CdZn2Te3 (P3m1), +2% uniaxial strain along [1-100]
functional: DFT-r2SCAN
average volume per atom: 31 Å³ per atom

YScB2O6 (R-3)
functional: PET-OMat-S (machine-learned potential)
average volume per atom: 11 Å³ per atom

CO2 (Ima2)
functional: MACE-MPA-0 (machine-learned potential)
average volume per atom: 10 Å³ per atom
observed: CO2 (Pa-3): volume 14.82 Å³/atom (150 K, diffraction)

lead(II) sulfide (PbS) (P63mc)
functional: AM05
average volume per atom: 32 Å³ per atom
observed: PbS (Fm-3m): volume 25.98 Å³/atom (200 K, diffraction)